La4Zn3Bi8 (I-42m) was studied in r2SCAN+rVV10, where its theoretical E_gap equals 0.00 eV. Li2SrGeTe4 (I-42m) was studied in HSE06+D3, where its theoretical E_gap equals 0.59 eV. Within G0W0 with spin-orbit coupling, Mg2ZnAs2 (P3m1) is found to have a theoretical E_gap of 1.34 eV. Within GW (G0W0 from r2SCAN), Cd4TeSe3 (I-42m) (start: r²SCAN) is found to have a theoretical E_gap of 1.62 eV. Cu2InGaTe4 (I-4) was studied in r2SCAN+rVV10, where its theoretical E_gap equals 0.63 eV. In experiments on Cu2InGaTe4 (alloy, I-42d), the band gap is 1.27 eV (film, optical absorption). Within HSE06, Ga2V3O8 (Cmce) is found to have a theoretical E_gap of 0.95 eV. Within G0W0 with spin-orbit coupling, PbTi2O5 (Pmmn) is found to have a theoretical E_gap of 4.37 eV. Within HSE06, KAgPS3 (C2/m) is found to have a theoretical E_gap of 2.55 eV. Within r2SCAN+D4, germanium(II) selenide (Cmcm) is found to have a theoretical E_gap of 0.63 eV. Experiment gives GeSe (orthorhombic) a band gap of 1.2 eV (approximate value). Within r2SCAN+rVV10, CsHg2Br5 (P2_1/m) (without spin polarization) is found to have a theoretical E_gap of 2.21 eV. Within r2SCAN+rVV10, Y2Zr3Ge4 (P2_1/c) is found to have a theoretical E_gap of 0.00 eV. CuCd2AlTe4 (Pmn2_1) was studied in HSE06, where its theoretical E_gap equals 1.85 eV. BaSiTeO6 (P312) was studied in HSE06, where its theoretical E_gap equals 5.29 eV. Within r2SCAN+rVV10, Mo5As4 (I4/m) is found to have a theoretical E_gap of 0.00 eV. Within r2SCANh, Ag16Cu8AsP7S32 (I-4) is found to have a theoretical E_gap of 1.99 eV. Within HSE06, NaAlP2S6 (Fdd2) is found to have a theoretical E_gap of 3.72 eV.